TiNb5 (No. 65), at 10 GPa; HSE06 hybrid DFT; atomic volume 16.8 Å3/atom
Zr2InAl (No. 123), -1% biaxial strain in the (100) plane; r2SCAN meta-GGA; atomic volume 20.3 Å3/atom
Be2Hg2Se3S (Pm); r2SCAN meta-GGA; atomic volume 21.8 Å3/atom
Hf2CrIn (No. 65); r2SCAN meta-GGA; atomic volume 19.0 Å3/atom
W2SiP (No. 99); rVV10; atomic volume 14.4 Å3/atom
Ti2InC (No. 194), -0.75% uniaxial strain along [0001]; r²SCAN+SOC; atomic volume 14.9 Å3/atom
Ti3WCN3 (P4/mmm); HSE06 hybrid DFT; atomic volume 9.6 Å3/atom
AsSe5F (P1); rVV10; atomic volume 25.9 Å3/atom
Y2RuNiZn (No. 44), -1% biaxial strain in the (001) plane; r2SCAN meta-GGA; atomic volume 18.9 Å3/atom
zinc-blende InSb (F-43m), +2% biaxial strain in the (001) plane; r2SCAN meta-GGA; atomic volume 35.9 Å3/atom; vs experimental value: unstrained InSb (F-43m): volume = 34.12 Å³/atom (diffraction)
La2Ag2SbP (No. 187); PET-OMat-S (machine-learned potential); atomic volume 24.8 Å3/atom
CoNi5 (Cmmm); HSE06 hybrid DFT; atomic volume 11.1 Å3/atom
CaYC4 (Cmmm), +1% uniaxial strain along [001]; PET-MAD-S 1.6 (machine-learned potential); atomic volume 14.9 Å3/atom
Rb2Ga2SeTe3 (C2); PBE0+SOC; atomic volume 36.5 Å3/atom
BiSI (No. 156); PET-OMat-S+D3(BJ) (machine-learned potential); atomic volume 31.8 Å3/atom; vs experimental value: BiSI (Pnma): volume = 29.62 Å³/atom (diffraction)
WAu4 (R-3m); HISS; atomic volume 17.0 Å3/atom